Computed values

According to PBEsol, trigonal CoIr (space group P3m1) has a volume of 13 Å³ per atom. According to r2SCAN+D3(BJ)-ATM, orthorhombic C4H11NO2S (space group Pmn2_1) has a hole mass (harmonic mean over directions) of 1.506 m_e. At the HSE06 level, LaNd2SnO (space group P4/mmm) (+2% biaxial strain in the (001) plane) (remark: doubtful: the run may have ended in a false, metastable or unconverged electronic or spin state) shows a density of states within about 0.2 eV of the Fermi level of 0.826 states/eV per atom, a spin polarisation near the Fermi level of 47.56 %, a largest spin moment on one atom of 3.185 μB and an energy relative to the unstrained cell of 54.98 meV/atom. According to HSE06+BSE, hexagonal Kr (space group P6_3/mmc) (under 1 GPa) has a binding energy of the lowest direct exciton of 1.467 eV, an energy of the lowest bright exciton of 7.286 eV and a refractive index at 589 nm with excitons of 1.577. Experiment gives Kr (solid, Fm-3m) at ambient pressure an exciton binding energy of 1.5 eV (Frenkel exciton, gap minus lowest exciton energy) and a refractive index of 1.346 (at 546.1 nm, solid at the triple point). At the PET-OMat-S (machine-learned potential) level, trigonal PdCo3Au3In5 (space group P3m1) shows a formation energy of 0.0 eV per atom. At the HSE03 level, monoclinic TaPt3Se8 (space group C2/m) ([001] axis strained uniaxially by +1.6%) shows a theoretical band gap of 0.0 eV. According to N12, monoclinic MnO (space group Cm) (under 4 GPa) has a net magnetic moment of 0.0 μB per atom. At the r²SCAN level, orthorhombic CsKCdPb (space group Ama2) shows a lowest optical phonon at the zone centre (negative if imaginary) of 31.87 cm⁻¹. At the MACE-MPA-0 (machine-learned potential) level, cubic Cr7Si (space group Pm-3) shows a shear modulus (Hill average) of 122.5 GPa, a Young's modulus (Hill average) of 314.7 GPa, an elastic constant C11 of 421.4 GPa, an elastic constant C12 of 153.2 GPa, an elastic constant C44 of 115.4 GPa and a Poisson's ratio (Hill average) of 0.284. According to r²SCAN, rhombohedral Y8AlSb3Te4 (space group R-3m) has a density of states within about 0.4 eV of the Fermi level of 0.318 states/eV per atom. At the HSE06+D3(BJ) level, monoclinic V2Nb2S5Se3 (space group Pm) (ferromagnetic (001) sheets with alternating magnetization) shows a largest spin moment on one atom of 1.672 μB. At the r²SCAN level, LuOH (space group R-3m) shows a mean electron effective mass of 0.72 electron masses. According to r2SCAN+rVV10, trigonal Ge2STe3 (space group P-3m1) has a density of states within about 0.4 eV of the Fermi level of 0.457 states/eV per atom. At the rev-vdW-DF2 level, monoclinic MoReTe4 (space group P2_1/m) shows a volume of 26 Å³ per atom. According to HSE06, rhombohedral Ti2V2C3N (space group R-3m) has a density of states within about 0.2 eV of the Fermi level of 0.315 states/eV per atom, a shear modulus (Hill average) of 230.6 GPa, a Young's modulus (Hill average) of 557.6 GPa, an elastic constant C11 of 620.8 GPa, an elastic constant C12 of 141.8 GPa and an elastic constant C13 of 187.8 GPa. Measurements on Ti2V2C3N (alloy, Fm-3m) find a Young's modulus of 450 GPa (sound velocity). According to r²SCAN, rhombohedral Rh4GaGe3 (space group R3) has a density of states within about 0.2 eV of the Fermi level of 0.579 states/eV per atom. At the PBEsol level, orthorhombic FeCo6Pd (space group Pmm2) shows a density of states within about 0.2 eV of the Fermi level of 0.928 states/eV per atom, a spin polarisation near the Fermi level of -66.51 % and a largest spin moment on one atom of 2.648 μB. At the MS2 level, MoNi5Al4 (space group P4/mmm) (+1% biaxial strain in the (001) plane) shows a density of states within about 0.2 eV of the Fermi level of 0.628 states/eV per atom. At the PBEsol+SOC level, EuLaPd2As2 (space group P-3m1) shows a net magnetic moment of 1.1 μB per atom. At the r²SCAN level, monoclinic HfSi4C4Sn (space group Cm) ((001) in-plane biaxial strain of -1.5%) shows a lattice constant a of 10.10 Å, a lattice constant b of 3.110 Å, a lattice constant c of 8.683 Å, a density of 5.571 g/cm³, a mean distance to the nearest neighbour of 1.924 Å and a shortest distance from Si to its first shell of neighbours of 1.827 Å. According to PBEsol, tetragonal BeAu2GeO4 (space group I-4) has a theoretical band gap of 0.0 eV. At the r2SCAN+D3(BJ) level, trigonal HfPt2S3Se3 (space group P3m1) shows a volume of 21 Å³ per atom. According to PBEsol, tetragonal Y2GaAl (space group P4/mmm) has a lowest optical phonon at the zone centre (negative if imaginary) of 111.6 cm⁻¹. According to LDA, orthorhombic Ca2PN3 (space group Cmce) (remark: doubtful: it includes the strain energy of another functional's geometry) has a formation energy of -1.5 eV per atom.